Computed values

| crystal | symmetry | system | theory | theoretical Eg^dir [eV] | measured |
|---|---|---|---|---|---|
| Sr2TiSnO6 | P4/mmm, No. 123 | P = 8 GPa | GW (G0W0@PBE) | 5.008 | - |
| rhombohedral GeSe | - | - | PW91 | 0.490 | GeSe (Pnma): smallest direct gap = 1.15 eV (single crystal, room-temperature absorption) |